Computed values

Task: estimate the SCAN result for Ca2H3F (Pmc21).
Answer: computed band gap 4.2 eV

Q: What does HSEsol give for SrYAu2Zn2 (P-3m1, trigonal)?
A: The computed band gap is 0.0 eV.

Task: estimate the HSE result for ScNiAl5 (P4/mmm).
Answer: computed band gap 0.0 eV

Task: estimate the GW (G0W0@HSE06) result for Pt4Ag2Se5S (Cm, monoclinic).
Answer: computed band gap 0.4 eV

Task: estimate the TM result for the (111) surface of L12 AgCu3 (Pm-3m) (6.4 Å film).
Answer: computed band gap 0.0 eV

Task: estimate the HSEsol result for the (11-20) surface plane of MgScAu2 (P63/mmc, hexagonal) (thickness t = 11.3 Å).
Answer: computed band gap 0.0 eV

Q: What does r²SCAN give for the (010) surface of KCNS (Pbcm) (9.9 Å film)?
A: The computed band gap is 4.7 eV.

Task: estimate the BEEF-vdW result for the (101) surface plane of Ti6CSb2 (Fm-3m, cubic) (thickness t = 14.3 Å).
Answer: computed band gap 0.0 eV

Q: What does r²SCAN+SOC give for Hf4SiC2 (Cmcm)?
A: The computed band gap is 0.0 eV.

Task: estimate the HSE result for W2IrPt (P4/mmm, tetragonal).
Answer: computed band gap 0.0 eV

Q: What does GGA-PBEsol give for Sr2Sb (I4/mmm)?
A: The computed band gap is 0.0 eV.

Measurements on bulk TlCl (Pm-3m) find a band gap of 3.2 eV (single crystal, luminescence excitation spectra).
Q: What does GW (G0W0@r²SCAN) give for the (001) surface plane of TlCl (Fm-3m, cubic) (thickness t = 12.7 Å)?
A: The computed band gap is 5.1 eV.